Calculated properties

Calculations on monoclinic AuPdIn2 (space group Pm) with HSEsol (remark: doubtful) yield a mean Fermi velocity of 9.697 10⁵ m/s.
With PBEsol, we obtain for MoSi2-type Ti2Pd (space group I4/mmm) (-0.75% uniaxial strain along [100]) a volume of 15 Å³/atom. In the lab, unstrained Ti2Pd (I4/mmm) shows a volume of 16.00 Å³/atom (diffraction).
Calculations on monoclinic Ga5N2PSbAs (space group Cm) with PBEsol (remark: without LO-TO splitting) yield a highest zone-center phonon of 535 cm-1.
With r²SCAN, we obtain for trigonal CdBeZn2S4 (space group P3m1) a formation energy of -0.9 eV/atom.
Calculations on tetragonal Zr4AuIn3 (space group P4/mmm) with optB88-vdW yield a formation energy of -0.4 eV/atom.
Calculations on tetragonal CaZnGa2Al (space group I-4m2) (-1.5% equibiaxial strain in (001)) with BEEF-vdW yield a density of states within about 0.2 eV of the Fermi level of 0.210 states/eV per atom, an energy relative to the unstrained cell of 3.640 meV/atom and a mean in-plane stress, positive in tension of -1.798 GPa.
Calculations on tetragonal LaTi2Zn (space group P4mm) with PBEsol yield a lowest optical phonon at the zone centre (negative if imaginary) of 90.86 cm⁻¹.
With HSE06, we obtain for tetragonal CsNaH2I4 (space group I422) a calculated smallest direct gap of 3.888 eV and a hole mass (harmonic mean over directions) of 0.856 m_e.
With HSE06, we obtain for hexagonal ZrNiCuAl (space group P-6m2) a formation energy of -0.5 eV/atom.
With vdW-DF-cx, we obtain for monoclinic MnRuBi4 (space group P2/m) (remark: not the ground state) a magnetic moment of 0.4 μB/atom.
With PBEsol, we obtain for trigonal KLiZnO2 (space group P3m1) an electron effective mass of 0.31 m_e.
With TM, we obtain for tetragonal BaSrCa2P2O (space group I4mm) (ε_[001] = +0.5%, uniaxial) an energy relative to the unstrained cell of 0.132 meV/atom and a uniaxial stress, positive in tension of 0.462 GPa.
With SevenNet-l3i5 (machine-learned potential), we obtain for Cd2SSe (space group I41/amd) (at 2 GPa) a lowest optical phonon at the zone centre (negative if imaginary) of 38.94 cm⁻¹.
With PBEsol, we obtain for monoclinic InGaNSb (space group Pm) a volume of 20 Å³/atom.
With r²SCAN, we obtain for triclinic ZnScTlSSe3 (space group P1) (remark: without LO-TO splitting) a highest zone-center phonon of 338 cm-1.
With optPBE-vdW, we obtain for orthorhombic CaAuAs (space group Cmcm) a highest zone-centre vibration of the computed cell of 209.8 cm⁻¹.
With LDA, we obtain for Pb4ZnS4Se (space group R3m) a calculated smallest direct gap of 1.077 eV.
With HSE06, we obtain for cubic Pt6AgSb (space group Fm-3m) a formation energy of -0.2 eV/atom.
Calculations on orthorhombic WRuIrRh (space group Pmmm) with PBEsol yield a density of states within about 0.2 eV of the Fermi level of 0.485 states/eV per atom, a mean Fermi velocity of 5.526 10⁵ m/s, a shear modulus (Hill average) of 218.9 GPa, a Young's modulus (Hill average) of 543.6 GPa, a Drude plasma energy (mean over directions) of 5.700 eV and a resistivity times mean free path, ρλ (mean over directions) of 10.49 10⁻¹⁶ Ω m².
With LDA+U, we obtain for rhombohedral Co3IrSb4Te4 (space group R3) an energy of mixing from IrSbTe and CoSbTe in the P213 structure of 8.220 meV/atom.
With HSE06, we obtain for tetragonal In2CS (space group P-4m2) a calculated smallest direct gap of 1.198 eV.
With PBEsol, we obtain for rhombohedral KLuS2 (space group R-3m) a formation energy of -1.9 eV/atom.
With PBEsol, we obtain for orthorhombic MgAgPdAu (space group Pmmm) a density of states within about 0.2 eV of the Fermi level of 0.204 states/eV per atom, a mean Fermi velocity of 8.806 10⁵ m/s, a shear modulus (Hill average) of 53.01 GPa, a Young's modulus (Hill average) of 140.1 GPa, a Drude plasma energy (mean over directions) of 5.418 eV and a resistivity times mean free path, ρλ (mean over directions) of 17.69 10⁻¹⁶ Ω m².
Calculations on MgCdHgZnSe4 (space group Pm) with r²SCAN yield a lowest optical phonon at the zone centre (negative if imaginary) of 27.28 cm⁻¹.
With r²SCAN, we obtain for hexagonal ZrVB4 (space group P6/mmm) (at the lattice parameters of TaVB4) a density of states within about 0.2 eV of the Fermi level of 0.275 states/eV per atom, a Drude plasma energy (mean over directions) of 6.067 eV, a Drude plasma energy (in the basal plane) of 6.392 eV, a Drude plasma energy (along c) of 5.360 eV, a resistivity times mean free path, ρλ (mean over directions) of 8.881 10⁻¹⁶ Ω m² and a resistivity times mean free path, ρλ (in the basal plane) of 8.019 10⁻¹⁶ Ω m².
With PET-MAD-S 1.6 (machine-learned potential), we obtain for ZrZnIn (space group P63/mmc) a volume of 19 Å³/atom.
Calculations on tetragonal HfMo5 (space group P4/mmm) with HSE06 yield a formation energy of 0.0 eV/atom.
Calculations on rhombohedral Cd2Pb2ZnSe5 (space group R3m) (at the lattice parameters of Cd2Hg2ZnSe5) with r²SCAN (remark: without LO-TO splitting) yield a highest zone-center phonon of 245 cm-1.
Calculations on tetragonal TaF4 (space group I4/mmm) (-2% equibiaxial strain in (001)) with HSE06+D3(BJ) yield a lowest optical phonon at the zone centre (negative if imaginary) of 98.91 cm⁻¹.
Calculations on Zr2PdSi2 (space group C2/m) with WC yield a density of states within about 0.4 eV of the Fermi level of 0.615 states/eV per atom.
With B1WC, we obtain for chalcopyrite GaAlP2 a volume of 20 Å³/atom.
Calculations on trigonal Al2WO6 (space group P-31m) (-1.2% equibiaxial strain in (0001)) with r²SCAN yield a static dielectric constant of 23.